Calculated properties

* ordered Si₀.₅Ge₀.₅ in P3m1, trigonal, (0001) in-plane biaxial strain of +1.6%: PET-OMAD-S (machine-learned potential) lowest ω_opt(Γ) (< 0 if imaginary) 55.84 cm-1
* VRu2NiSi4 in Pm: r2SCAN (remark: doubtful: it includes the strain energy of another functional's geometry) formation enthalpy -0.47 eV atom⁻¹
* SnPbY₂O₆ in R-3, rhombohedral: PBEsol (remark: doubtful) average electron effective mass 0.84 m_e
* Zr₃Si₃N₈ in P-6, hexagonal: optB88-vdW average electron effective mass 0.47 m_e
* TiIr3O8 in P2/m, +2% uniaxial strain along [001]: vdW-DF2 DOS near E_F (about ±0.4 eV) 0.457 states/eV per atom, energy relative to the unstrained structure 1.522 meV/atom, uniaxial normal stress (compression negative) 2.047 GPa
* Y2GaSn2Sb in Amm2: PET-OMAD-S (machine-learned potential) isotropic shear modulus μ (Hill approximation) 23.54 GPa, modulus of elasticity (Hill average) 62.95 GPa, Voigt-Reuss-Hill Poisson ratio ν_VRH 0.337, polycrystalline longitudinal sound velocity 3.748 km s⁻¹, transverse elastic wave velocity in the polycrystal 1.859 km s⁻¹, Debye temperature Θ_D from the average sound velocity 213.4 K
* Co₂Ge (dicobalt germanide) in Pnma, orthorhombic: PBE magnetic moment 0.40 Bohr magnetons per atom
* AlCu₂Ag in P-6m2, hexagonal: RPBE Fermi-surface average of v_F 9.732 10⁵ m/s
* Ga4Se3S in P3m1, +2% uniaxial strain along [1-100]: HSE06@PBE calculated E_g 1.42 eV
* In2GaAl3N6 in Cm: PBE+D3(BJ) (remark: doubtful) harmonic average of the effective mass of holes over crystal directions 0.619 m_e
* Al₂AgCo in P4/mmm, tetragonal: MACE-MPA-0 (machine-learned potential) (remark: not the ground state) isotropic shear modulus μ (Hill approximation) 51.76 GPa, modulus of elasticity (Hill average) 137.9 GPa, elastic stiffness constant C11 227.6 GPa, elastic stiffness constant C12 60.23 GPa, elastic stiffness constant C13 125.1 GPa, elastic stiffness constant C33 154.7 GPa
* MnNaSb in P4/nmm, tetragonal, uniaxial [110] strain of -2%: PBEsol maximum site-projected spin moment 3.572 Bohr magnetons, energy relative to the unstrained structure 1.631 meV/atom, uniaxial normal stress (compression negative) -1.161 GPa [lab value: unstrained MnNaSb (P4/nmm): ordered moment 4.08 μB (powder, for Mn, 24 K, neutron diffraction)]
* ZrSiC₂ in R3m, rhombohedral, uniaxial [0001] strain of +1.5%: HSE06@PBE calculated E_g 1.77 eV
* Pt₂Pb₃S₄Se in Cm, monoclinic: PBE formation enthalpy -0.27 eV atom⁻¹
* MoNiO₃F₂ in Cmcm, orthorhombic: PBE+U maximum site-projected spin moment 1.840 Bohr magnetons
* Mo₂TiHfSi₄ in Pm, monoclinic: LDA DOS near E_F (about ±0.2 eV) 0.698 states/eV per atom
* V3C2F in P-4m2: PBE+U calculated E_g 0.00 eV
* ZnCd₂S₃ in I-4m2, tetragonal, (001) in-plane biaxial strain of -3%: HSE06@PBE calculated direct band gap 2.173 eV
* HfZrSi2O8 in I-4: PBEsol calculated E_g 4.34 eV
* ordered Sc₀.₅Al₀.₅N in R-3m, rhombohedral: r2SCAN volume 9.8 Å³ per atom
* Sc₂Ge₂Te₅ in P-3m1, trigonal, (0001) in-plane biaxial strain of +0.75%: HSE06 calculated E_g 1.05 eV
* NbZrCaKO₆ in F-43m, cubic: HSE06 calculated direct band gap 3.815 eV
* TiCrAlC in P-3m1, P3m1 order with 17% unlike pairs: MACE-MPA-0 (machine-learned potential) formation enthalpy -0.45 eV atom⁻¹
* MnS in R-3m: RPBE maximum site-projected spin moment 4.023 Bohr magnetons [lab value: MnS (α, Fm-3m): ordered moment 5 μB (for Mn, low temperature, neutron diffraction)]